Simulation summary

DFT (r2SCAN) predicts that Ra₂TiSi₂O₈ (space group P4bm, No. 100) has a formation energy of -3.3 eV/atom. full matrix elements in PBEsol, on HSE06's bands gives InAl2Sb3 (space group Cmc21) a hole mobility from full matrix elements of 840 cm²/(V s). r2SCAN+U with independent particles and r2SCAN+U's gap, where absorption reaches 1 per μm gives Ta₂V₄O₉ (space group P1̄, No. 2) a photon energy at which absorption reaches 1 per μm of 1.18 eV. r2SCAN+rVV10 predicts that Li₂W₄O₈I₃Br₇ (space group P1̄, No. 2) has a free path beyond which half of the heat is carried at 300 K by the Boltzmann equation in r2SCAN of 7.9 nm, a mean lattice thermal conductivity with one isotope of each element at 300 K by the Boltzmann equation in r2SCAN of 2.59 W/(m K), a share of the heat-carrying phonons' scattering that is by four-phonon collisions at 300 K by the Boltzmann equation in r2SCAN of 12.0 % and a lattice thermal conductivity in its best direction at 300 K by the Boltzmann equation in r2SCAN of 3.85 W/(m K). hybrid DFT (HSE06) gives MgGeN₂ (space group I4̄2d, No. 122) a calculated least direct gap of 4.00 eV and a calculated band gap with spin-orbit coupling of 4.00 eV. Experiment gives MgGeN2 (Pna21) a band gap of 4.28 eV (film, optical transmittance). DFT (r2SCAN) gives Ta₄Nb₂C₅ (space group R3̄m, No. 166) a volume of 12 Å³/atom. r2SCAN, at 300 K with vibrations predicts that Ta3V2WC (space group Fd-3m) has a volume at 300 K with vibrations by r2SCAN of 14.67 Å³ per atom. strained cells' levels (r2SCAN, without spin-orbit coupling) predicts that KSnSb (space group P6₃mc, No. 186) (temperature: 300, bands: hse06, carriers: electrons, doping: 19) has an electrons' deformation potential of 2.1 eV.